Pb4SSeTe2 (C2/m) by SevenNet-0 (machine-learned potential) => shear modulus (Hill average) 19.18 GPa, Young's modulus (Hill average) 49.81 GPa
zinc-blende MgTe by LDA => shear modulus (Hill average) 12.22 GPa, Young's modulus (Hill average) 33.16 GPa, elastic constant C11 48.39 GPa, elastic constant C12 33.91 GPa, elastic constant C44 17.34 GPa
TiGe (F-43m), on the lattice of SnGe by r²SCAN => shear modulus (Hill average) 6.19 GPa, Young's modulus (Hill average) 17.53 GPa, elastic constant C11 39.21 GPa, elastic constant C12 32.04 GPa, elastic constant C44 8.93 GPa
HgZnSe2 (P3m1) by MACE-MPA-0+D3(BJ) (machine-learned potential) => shear modulus (Hill average) 14.70 GPa, Young's modulus (Hill average) 40.37 GPa, elastic constant C11 75.49 GPa, elastic constant C12 39.63 GPa, elastic constant C13 37.97 GPa, elastic constant C33 99.49 GPa
Li6CdCl8 (Fm-3m) by r²SCAN => shear modulus (Hill average) 19.61 GPa, Young's modulus (Hill average) 48.61 GPa, elastic constant C11 52.75 GPa, elastic constant C12 20.27 GPa, elastic constant C44 22.25 GPa
YSc2InN4 (I-4m2) by PET-OMat-S (machine-learned potential) => shear modulus (Hill average) 112.4 GPa, Young's modulus (Hill average) 275.2 GPa, elastic constant C11 293.6 GPa, elastic constant C12 96.58 GPa, elastic constant C13 104.8 GPa, elastic constant C33 298.2 GPa
alpha-Sn by GFN1-xTB (tight binding) => shear modulus (Hill average) 17.86 GPa, Young's modulus (Hill average) 48.66 GPa, elastic constant C11 74.51 GPa, elastic constant C12 50.89 GPa, elastic constant C44 23.57 GPa, Poisson's ratio (Hill average) 0.362 [expt.: C11 = 69 GPa (inelastic neutron scattering), C12 = 29 GPa (diamond), C44 = 36.2 GPa (semiconducting form); Sn (I41/amd): Young's modulus = 50 GPa (293 K, annealed), Poisson's ratio = 0.36; Sn (β-Sn (white), I41/amd): shear modulus = 19.9 GPa]
zinc-blende ZnO by MACE-MPA-0 (machine-learned potential) => shear modulus (Hill average) 41.40 GPa, Young's modulus (Hill average) 112.2 GPa, elastic constant C11 157.7 GPa, elastic constant C12 115.2 GPa, elastic constant C44 64.56 GPa [expt.: ZnO (P63mc): Young's modulus = 123.5 GPa (polycrystal, 298 K); ZnO (wurtzite, P63mc): shear modulus = 46.3 GPa (single crystal, 298 K, Hill average from single-crystal constants, ultrasonic pulse)]
Cd4Zn3SeTe6 (R3m) by PET-MAD-S 1.6 (machine-learned potential) => shear modulus (Hill average) 17.64 GPa, Young's modulus (Hill average) 46.46 GPa, elastic constant C11 68.81 GPa, elastic constant C12 29.19 GPa, elastic constant C13 26.43 GPa, elastic constant C33 79.75 GPa
YScAlN3 (P3m1) by SevenNet-l3i5 (machine-learned potential) => shear modulus (Hill average) 92.46 GPa, Young's modulus (Hill average) 236.8 GPa, elastic constant C11 301.5 GPa, elastic constant C12 131.6 GPa, elastic constant C13 94.86 GPa, elastic constant C33 376.6 GPa
metacinnabar (HgS) by GGA-PBEsol => shear modulus (Hill average) 15.21 GPa, Young's modulus (Hill average) 42.09 GPa, elastic constant C11 70.44 GPa, elastic constant C12 55.01 GPa, elastic constant C44 23.91 GPa, Poisson's ratio (Hill average) 0.383 [expt.: C11 = 81.3 GPa (cubic), C12 = 62.2 GPa (β, 300 K), C44 = 26.4 GPa (cubic)]
Hf2VCN2 (P-3m1) by SevenNet-0 (machine-learned potential) => shear modulus (Hill average) 65.36 GPa, Young's modulus (Hill average) 182.2 GPa, elastic constant C11 366.8 GPa, elastic constant C12 226.7 GPa, elastic constant C13 246.2 GPa, elastic constant C33 412.1 GPa
AgBi3 (Pm-3m) by MACE-MPA-0 (machine-learned potential) => shear modulus (Hill average) 6.59 GPa, Young's modulus (Hill average) 18.88 GPa, elastic constant C11 51.28 GPa, elastic constant C12 44.07 GPa, elastic constant C44 9.86 GPa, Poisson's ratio (Hill average) 0.432
In4P2AsSb (Amm2) by r²SCAN => shear modulus (Hill average) 28.30 GPa, Young's modulus (Hill average) 72.85 GPa, Poisson's ratio (Hill average) 0.287, Vickers hardness (empirical estimate) 4.274 GPa, longitudinal speed of sound in a polycrystal 4.271 km/s, transverse speed of sound in a polycrystal 2.334 km/s
SnSi3 (P-4m2), on the lattice of GeSi3 by MACE-MPA-0 (machine-learned potential) => shear modulus (Hill average) 21.65 GPa, Young's modulus (Hill average) 61.47 GPa, elastic constant C11 165.4 GPa, elastic constant C12 96.19 GPa, elastic constant C13 118.3 GPa, elastic constant C33 151.6 GPa
MgCl2 (Pnnm) by PET-OMAD-S (machine-learned potential) => shear modulus (Hill average) 20.26 GPa, Young's modulus (Hill average) 50.32 GPa, Poisson's ratio (Hill average) 0.242, longitudinal speed of sound in a polycrystal 4.915 km/s, transverse speed of sound in a polycrystal 2.867 km/s, elastic Debye temperature 341.1 K